DFT results

When C [Fmmm] is calculated with rVV10 (remark: without LO-TO splitting), the highest zone-center phonon frequency is 1543 cm-1. Experimentally, C (Fmmm) has a highest zone-centre phonon of 1584 cm⁻¹ (nanostructure, Raman).